Calculated properties

crystal & symmetry & case & functional & remark & volume [Å³/atom] & lab value \\
\hline
D03 Mg₃Y & - & - & vdW-DF & - & 24.9 & - \\
palladium monotelluride (PdTe) & R-3m, rhombohedral & - & rVV10 & - & 24.1 & PdTe (P63/mmc): volume = 21.17 Å³/atom (diffraction) \\
Mg1 Pt2 Sc1 Y1 & I-4m2, tetragonal & +1% equibiaxial strain in (001) & HSE06 & - & 21.1 & - \\
C3 Ti1 V1 W1 & P3m1, trigonal & +1% equibiaxial strain in (10-10) & PET-OMAD-S (machine-learned potential) & - & 9.7 & - \\
C5 Cr1 Si3 Ti1 & P3m1, trigonal & - & optB88-vdW & - & 11.2 & - \\
Au2 Ba1 La1 Sn2 & C2/m, monoclinic & - & PBEsol & - & 27.6 & - \\
TaNbCu3Al3 & P4mm & - & PET-OMAD-S (machine-learned potential) & - & 14.5 & - \\
I1 Te1 Y1 & P4/nmm, tetragonal & - & PET-OMat-S+D3(BJ) (machine-learned potential) & - & 30.5 & - \\
Ba2 Hf1 La1 O6 & C2/m, monoclinic & - & HSE06 & - & 16.7 & - \\
Co1 F6 Pb1 & R-3, rhombohedral & - & PBEsol & - & 15.3 & - \\
I1 P1 Te1 & P3m1, trigonal & - & r2SCAN+rVV10 & - & 29.8 & - \\
Al1 Bi1 Fe1 La1 O6 & R3, rhombohedral & - & HSE06 & not the ground state & 11.5 & - \\
Ag1 Sr2 Zn1 & P4/mmm, tetragonal & - & SG4 & - & 28.6 & - \\
Ge1 Hf2 & I4/mcm, tetragonal & -1% equibiaxial strain in (001) & PET-OMat-S (machine-learned potential) & - & 19.2 & - \\
Al2 Au2 La1 Zn1 & P-3m1, trigonal & - & r2SCAN+D3(BJ) & - & 19.8 & - \\
zirconium nickel tin (ZrNiSn) & P6₃mc, hexagonal & - & PBEsol & - & 18.0 & ZrNiSn (F-43m): volume = 19.04 Å³/atom (diffraction) \\